HSE06 hybrid DFT predicts that VInF$_3$ (space group Pm$\bar{3}$m, cubic) has a lattice parameter a of 4.207 angstrom, a density ρ of 4.966 g cm⁻³, an average nearest-neighbour interatomic distance of 2.278 angstrom, a shortest F–neighbor distance in the first coordination shell of 2.104 angstrom and a largest F–ligand distance in the first coordination shell of 2.104 angstrom.

r²SCAN+rVV10 predicts that SnP (space group Cm, monoclinic) has a lattice parameter a of 6.788 angstrom, a lattice parameter b of 3.920 angstrom, a unit-cell edge length c of 8.314 angstrom, a density ρ of 4.671 g cm⁻³, an average nearest-neighbour interatomic distance of 2.535 angstrom and an average nearest-neighbor distance around Sn (CN = 3) of 2.535 angstrom. Experimentally, SnP (GeP type, tetragonal, I4mm) has a density of 5.68 g/cm³ (high-pressure phase quenched to ambient, powder X-ray diffraction).

HISS predicts that Ta$_6$NiPt (space group Pm$\bar{3}$, cubic) has a calculated band gap E$_g$ of 0.00 eV.

PET-OMat-S (machine-learned potential) gives AuInAg$_2$ (space group P4/mmm, tetragonal) a Voigt–Reuss–Hill shear modulus of 11.71 GPa, a VRH-averaged elastic modulus E of 33.29 GPa, an elastic stiffness constant C$_{11}$ of 87.55 GPa, an elastic stiffness constant C$_{12}$ of 60.35 GPa, an elastic stiffness constant C$_{13}$ of 67.56 GPa and an elastic stiffness constant C$_{33}$ of 71.19 GPa.

vdW-DF3-opt2 gives SrO$_3$ (space group Aea2, orthorhombic) an average electron effective mass of 1.32 mₑ.

r2SCAN meta-GGA predicts that Cd4SSe2Te (space group P4mm) has a ΔE$_f$ of -0.58 eV atom⁻¹.

HISS gives ordered CdS$_{0.5}$Se$_{0.5}$ (space group I4$_1$/amd, tetragonal) (+0.75% equibiaxial strain in (001)) a calculated band gap E$_g$ of 0.99 eV.

DFT (PBEsol) predicts that YTiN2 (space group R-3m) has a compression modulus of 225 GPa.

SevenNet-0+D3(BJ) (machine-learned potential) predicts that ZnTe (space group P6$_4$22, hexagonal) (-1.2% equibiaxial strain in (11$\bar{2}$0)) (remark: without LO-TO splitting) has a highest-frequency Γ mode without LO–TO splitting of 186 cm-1. Experiment gives unstrained ZnTe (zinc blende, F-43m) a highest zone-centre phonon of 177 cm⁻¹ (single crystal, 300 K, off-resonance Raman).

r2SCAN meta-GGA gives Mg3HgZn4Te8 (space group P3m1) a hole eff. mass (directional harmonic avg.) of 0.319 mₑ.

DFT (PBEsol) predicts that ordered Sr$_{0.5}$Ca$_{0.5}$O (space group I4$_1$/amd, tetragonal) has an elastic stiffness constant C$_{33}$ of 208.6 GPa, an elastic stiffness constant C$_{44}$ of 63.21 GPa, a Poisson's ratio (Voigt–Reuss–Hill average) of 0.233, a longitudinal wave speed c$_L$ in a polycrystal of 6.644 km s⁻¹, a transverse elastic wave velocity in the polycrystal of 3.921 km s⁻¹ and a Debye characteristic temperature from elastic data of 522.1 K.

HISS gives CdSc$_2$ZrO (space group P4/mmm, tetragonal) (with the lattice vectors of MgSc$_2$ZrO) an electronic DOS in a window of about ±0.2 eV centered on the Fermi energy of 0.541 states/eV per atom.

r2SCAN meta-GGA predicts that ordered Mg$_{0.8}$Hg$_{0.2}$S$_{0.2}$Te$_{0.8}$ (space group R3m, rhombohedral) has a calculated lowest direct bandgap of 1.127 eV.

PET-MAD-S 1.6 (machine-learned potential) predicts that tetragonal NbO10P2Sb (space group #99) (-0.8% biaxial strain in the (001) plane) has an E$_{strained}$ − E$_{unstrained}$ of 1.840 meV/atom and an average in-plane normal stress (+ tensile, − compressive) of -3.134 GPa.

AM05 predicts that Y$_6$PdPtAg$_4$ (space group I4/mmm, tetragonal) (remark: doubtful: it includes the strain energy of another functional's geometry) has a mixing energy relative to Y$_3$PdAg$_2$ and Y$_3$PtAg$_2$ in the P4/mmm structure of -2.343 meV/atom.

optB86b-vdW gives Ti$_3$NbCu$_2$ (space group P4/mmm, tetragonal) (remark: doubtful: it includes the strain energy of another functional's geometry) a ΔE$_f$ of -0.01 eV atom⁻¹.

DFT (PBEsol) gives RbZnP (space group P6$_3$/mmc, hexagonal) a hole eff. mass (directional harmonic avg.) of 0.178 mₑ, a Voigt–Reuss–Hill shear modulus of 27.55 GPa, a VRH-averaged elastic modulus E of 67.12 GPa, an elastic stiffness constant C$_{11}$ of 111.5 GPa and an elastic stiffness constant C$_{12}$ of 31.43 GPa.

DFT (PBEsol) predicts that Be4CdTe5 (space group I-4m2) (+0.8% uniaxial strain along [001]) has a lowest ω$_{opt}$(Γ) (< 0 if imaginary) of 39.74 cm-1.

optB88-vdW gives Sc$_2$Cu$_2$Zn (space group Immm, orthorhombic) an electronic DOS in a window of about ±0.2 eV centered on the Fermi energy of 0.870 states/eV per atom.

WC predicts that YHfTiIr$_2$ (space group F222, orthorhombic) has a calculated band gap E$_g$ of 0.00 eV.

LDA (VWN) predicts that AgLi$_2$LaP$_2$ (space group P$\bar{3}$m1, trigonal) has an average electron effective mass of 0.13 mₑ.

BEEF-vdW gives ordered KAl$_{0.5}$Ga$_{0.5}$Te$_2$ (space group I$\bar{4}$2m, tetragonal) a volume of 34.2 Å³ per atom.

DFT (PBEsol) predicts that NiCN$_2$ (space group R$\bar{3}$m, rhombohedral) has a highest Gamma-point phonon wavenumber of the calculated cell of 1971 cm-1 and a largest single-site spin moment (m$_{max}$) of 1.159 μ_B.

M08-HX predicts that TiRhAs (space group F-43m) has a calculated lowest direct bandgap of 4.837 eV.

DFT (PBEsol) predicts that Pb3CdSn2S6 (space group Amm2) has a ΔE$_f$ of -0.51 eV atom⁻¹.

PBEsol+DMFT gives ordered RhZn$_{0.5}$Mg$_{0.5}$ (space group P4/mmm, tetragonal) a maximum dynamically screened moment of a d shell in the paramagnetic state of 0.072 μ_B, a maximum instantaneous local moment of a d shell of 1.042 μ_B and a quasiparticle mass enhancement of 1.167.

HSE06+D3(BJ) predicts that ZrSn2Te6 (space group C2/m) has a ΔE$_f$ of -0.40 eV atom⁻¹.

r2SCAN meta-GGA gives ordered Mg$_{0.25}$Cd$_{0.25}$Zn$_{0.5}$Te$_{0.75}$S$_{0.25}$ (space group Cm, monoclinic) a calculated band gap E$_g$ of 1.27 eV.

r²SCAN+D3(BJ) predicts that InGa$_5$Se$_5$S (space group Cm, monoclinic) has a lattice parameter a of 16.25 angstrom, a lattice parameter b of 3.772 angstrom, a unit-cell edge length c of 11.87 angstrom, a density ρ of 4.964 g cm⁻³, an average nearest-neighbour interatomic distance of 2.433 angstrom and an angle between the a and c axes of the conventional cell of 125.1 degrees.

r²SCAN+D4 predicts that SiSe$_2$ (space group C222$_1$, orthorhombic) has a volume of 28.0 Å³ per atom. As measured, SiSe2 (Ibam) has a volume of 28.28 Å³/atom (diffraction).

r²SCAN+D3(BJ)-ATM gives Ag$_2$InF$_5$ (space group Immm, orthorhombic) (remark: doubtful) a hole eff. mass (directional harmonic avg.) of 4.245 mₑ.

TASK gives MnHgCl2 (space group C2/m) (+2.4% biaxial strain in the (010) plane) a largest single-site spin moment (m$_{max}$) of 4.608 μ_B.